Calculated properties

Crystal, Symmetry, Method, Equilibrium volume predicted by a machine-learned interatomic potential [Å³/atom], "E_f (MLIP energies, MLIP-relaxed geometries) [eV per atom]", MLIP energy above competing phases (MLIP-relaxed structures) [meV/atom], measured
Hf₅Pt₃Be, P6₃/mcm, "the learned potential PET-MAD, at its own relaxed structure and not DFT's", 17.95, -0.731, 137, -
Cu₂AuZn, P4/nmm, "the learned potential PET-MAD, at its own relaxed structure and not DFT's", 13.65, -0.087, 38, -
Y2CoTiO6, P21/m, "the learned potential PET-OMATPES, at its own relaxed structure and not DFT's", 11.14, -3.195, 23, -
Mn₂UN₃, P6₃/mmc, "the learned potential PET-OMATPES, at its own relaxed structure and not DFT's", 13.62, -0.782, 251, -
LaPd₃Si₂, Imma, "the learned potential PET-MAD, at its own relaxed structure and not DFT's", 17.44, -0.849, 74, -
SrTa₂B₂O₉, R32, "the learned potential PET-MAD, at its own relaxed structure and not DFT's", 11.92, -3.036, 29, -
TiTcRuAs, P4/nmm, "the learned potential PET-MAD, at its own relaxed structure and not DFT's", 14.04, -0.510, 100, -
LiCr₂F₆, Cccm, "the learned potential PET-OMATPES, at its own relaxed structure and not DFT's", 12.67, -2.941, 120, -
MnZrSe₃, Fddd, "the learned potential PET-OMATPES, at its own relaxed structure and not DFT's", 24.10, -1.300, 27, -
LiMnRe₃O₁₂, P1, "the learned potential PET-OMATPES, at its own relaxed structure and not DFT's", 20.62, -1.788, 19, -
Cs2CuC2N4, R-3m, "the learned potential PET-MAD, at its own relaxed structure and not DFT's", 20.34, -0.083, 241, -
Ta₃Co₈Be₃, Fm3̄m, "the learned potential PET-OMATPES, at its own relaxed structure and not DFT's", 11.24, -0.141, 75, -
Li5Cu2O6, Immm, "the learned potential PET-MAD, at its own relaxed structure and not DFT's", 10.48, -1.397, 118, -
Li₄Rh₄Ge₂BP, Pmm2, "the learned potential PET-MAD, at its own relaxed structure and not DFT's", 15.63, -0.620, 59, -
Li₃RhBi₄, Im3̄m, "the learned potential PET-MAD, at its own relaxed structure and not DFT's", 21.48, -0.237, 174, -
KNi₂Sn₃As₂, P6̄m2, "the learned potential PET-OMATPES, at its own relaxed structure and not DFT's", 22.44, -0.246, 92, -
Tm2Ir3Cu, R-3m, "the learned potential PET-OMat, at its own relaxed structure and not DFT's", 17.26, -0.700, 35, -
GeNF, Iba2, "the learned potential PET-MAD, at its own relaxed structure and not DFT's", 14.61, -1.151, 22, -
Mn₂Hg₁₅S₃, R3̄m, "the learned potential PET-OMATPES, at its own relaxed structure and not DFT's", 26.35, -0.222, 14, -
K₅Ni₂Sn₅As₆, P3m1, "the learned potential PET-OMATPES, at its own relaxed structure and not DFT's", 27.36, -0.438, 49, -
CsNp2O7, Pc, "the learned potential PET-OMATPES, at its own relaxed structure and not DFT's", 18.21, -2.753, 29, -
Tm5CuPb2, I4/mcm, "the learned potential PET-OMat, at its own relaxed structure and not DFT's", 26.62, -0.356, 51, -
Lu₂YTe₂Br₅, P1̄, "the learned potential PET-MAD, at its own relaxed structure and not DFT's", 38.52, -1.914, 35, -
AgCo₃CrSe₅, R3m, "the learned potential PET-OMATPES, at its own relaxed structure and not DFT's", 21.30, -0.400, 40, -
K₈GdGe, Cmcm, "the learned potential PET-OMat, at its own relaxed structure and not DFT's", 59.88, -0.105, 64, -
copper(II) metaborate, P2₁/c, "the learned potential PET-MAD, at its own relaxed structure and not DFT's", 9.19, -1.965, 67, CuB2O4 (I-42d): volume 8.82 Å³/atom (diffraction)
MnRh2TiTe6, P-31c, "the learned potential PET-OMATPES, at its own relaxed structure and not DFT's", 25.40, -0.595, 32, -
W₃TcFe, R3m, "the learned potential PET-OMATPES, at its own relaxed structure and not DFT's", 14.94, 0.122, 122, -
Cs₆Fe₂Ge₅Sb₇, P3m1, "the learned potential PET-OMATPES, at its own relaxed structure and not DFT's", 34.26, -0.257, 123, -
LiAlThO4, I-4, "the learned potential PET-MAD, at its own relaxed structure and not DFT's", 11.84, -3.252, 231, -
S₃Cl₈O₃, Cm, "the learned potential PET-MAD, at its own relaxed structure and not DFT's", 28.24, -0.513, 61, -
NbVSCl₅, P2/m, "the learned potential PET-OMATPES, at its own relaxed structure and not DFT's", 24.14, -1.447, 58, -